According to SevenNet-0 (machine-learned potential), ZrPdNiAl (space group F-43m) has an enthalpy of formation of -0.68 eV atom⁻¹.
At the rigid-ion Morse (force field) level, cubic ZrO2 (space group Fm-3m) shows a volume per atom of 11.0 Å3/atom. When it is measured, the volume is 11.34 Å³/atom (diffraction).
According to HSE06, CuV (space group P4/nmm) (pressurized to 16 GPa) has a computed band gap of 0.00 eV.
According to HSE06, PbCdSeTe (space group P3m1) has a computed smallest valence-to-conduction band gap at the same k-point of 1.825 eV.
At the PBEsol level, Al4Pd3Fe (space group P4/mmm) shows an enthalpy of formation of -0.77 eV atom⁻¹.
At the Hartree-Fock level, spinel Ge3N4 shows a volume per atom of 9.6 Å3/atom.
At the r²SCAN level, MnCo2Zn4 (space group R-3m) (remark: doubtful: the cells may differ in a second way, such as a distortion that only some of them made, so their differences needn't come from the stated change) shows a nearest-neighbor distance averaged over all atoms of 2.490 angstrom, a unit cell dimension a of 4.141 angstrom, a c lattice constant of 18.20 angstrom and an average distance from the Zn site to the atoms in its nearest-neighbour shell of 2.640 angstrom.
At the PET-OMat-S+D3(BJ) (machine-learned potential) level, Sr4Sb2O (space group I4mm) shows a volume per atom of 30.0 Å3/atom.
At the r²SCAN level, Ag3AuLa2 (space group Pmm2) shows an enthalpy of formation of -0.46 eV atom⁻¹.
At the r2SCANh level, HgCd3STe3 (space group Pm) shows a computed smallest valence-to-conduction band gap at the same k-point of 1.021 eV.
According to PBEsol+D3(BJ), AlLaLi2O4 (space group I-42m) has a computed smallest valence-to-conduction band gap at the same k-point of 4.811 eV.
At the PET-OMat-S+D3(BJ) (machine-learned potential) level, K2SiH6 (space group P-3m1) shows a volume per atom of 11.7 Å3/atom.
At the r2SCAN+D3(BJ) level, HgNO2 (space group P2_1/c) (pressurized to 3 GPa) (remark: without LO-TO splitting) shows a highest-frequency Γ mode without LO–TO splitting of 1460 cm-1.
According to PBEsol, In2AlGaP2Sb2 (space group Cm) (-2.4% biaxial strain in the (010) plane) (remark: without LO-TO splitting) has a highest-frequency Γ mode without LO–TO splitting of 376 cm-1.
According to HSE06, PtZrGe (space group F-43m) (pressurized to 4.5 GPa) has a volume per atom of 18.9 Å3/atom. When PtZrGe (Pnma) at ambient pressure is measured, the volume is 16.91 Å³/atom (295 K, diffraction).
At the HSE06 level, PtCuMo4Nb2 (space group Pmmm) shows a computed band gap of 0.00 eV.
At the AM05 level, PtBe5 (space group F-43m) (-1.2% (001) biaxial strain) shows a volume per atom of 8.5 Å3/atom.
At the HSE06 level, Cd2ZnMgTe4 (space group Cm) shows a maximum zone-centre vibrational frequency of the computational cell of 257.5 cm-1 and an enthalpy of mixing ΔH_mix from the Cm end members MgCdTe2 and ZnCdTe2 of 4.072 meV/atom.
At the r²SCAN level, ZnAuNd2Si2 (space group P-6m2) (pressurized to 4 GPa) shows a volume per atom of 21.5 Å3/atom.
At the HISS level, Al2BaO4 (space group C2) (-2.4% axial strain in the [001] direction) shows a computed band gap of 6.77 eV. In experiments on Al2BaO4 (P63), the optical gap is 6.5 eV (roughly, at 10 K, by ultraviolet excitation spectroscopy, on a powder).
At the r²SCAN level, Na2LiPO4 (space group I-42m) shows a mass density of 2.528 g/cc, a nearest-neighbor distance averaged over all atoms of 1.788 angstrom, a unit cell dimension a of 4.462 angstrom, a c lattice constant of 9.760 angstrom and an average Li-site bond length (4 nearest neighbors) of 2.088 angstrom.
According to PET-OMat-S (machine-learned potential), delafossite CuGaO2 (space group R-3m) has a frequency of the lowest Γ-point optical mode (negative values denote imaginary frequencies) of 122.6 cm-1.
According to MVS, Mg4Ra2Se3S3 (space group C2) has an average electron effective mass of 0.43 m_e.
At the PET-OMat-S (machine-learned potential) level, Fe2Zn3 (space group P-3m1) (remark: without LO-TO splitting) shows a highest-frequency Γ mode without LO–TO splitting of 277 cm-1.
According to LDA, Zn5MgS4Se2 (space group P3m1) has a computed band gap of 1.43 eV.
At the SCAN level, GaAlTa2B2 (space group Pm) shows a density of states within about 0.4 eV of the Fermi energy of 0.345 states/eV per atom.
According to r²SCAN, Ti2PtPd (space group Cmmm) has an enthalpy of formation of -0.76 eV atom⁻¹.
According to AM05, V2HfN (space group P4/nmm) (remark: doubtful: it includes the strain energy of another functional's geometry) has an enthalpy of formation of -1.02 eV atom⁻¹.
At the LDA level, ZnNiPtTi (space group I-4m2) (-0.75% axial strain in the [100] direction) shows a volume per atom of 13.0 Å3/atom.
At the r²SCAN level, Al2In3P2Sb3 (space group R3m) (biaxially strained by +3% in the (0001) plane, cell otherwise fixed) shows an elastic strain energy of 20.70 meV/atom and an average in-plane stress (tensile positive) of 3.563 GPa.
At the r²SCAN level, GaBNP (space group Pmc2_1) shows a bulk elastic modulus of 170 GPa.
According to r²SCAN, Mn2AlIn3 (space group Fmmm) (remark: doubtful: the cell and its end members may not have kept one structure) has an enthalpy of mixing ΔH_mix from the P4/mmm end members MnAl2 and MnIn2 of 55.43 meV/atom.